Calculated properties

[PBE] 2H-AlN, ε_biax = +0.75% in the (0001) plane (remark: without LO-TO splitting): highest Γ-point phonon frequency = 702 cm^-1; vs observed: AlN (F-43m): highest zone-centre phonon 646 cm⁻¹ (film, infrared spectroscopic ellipsometry)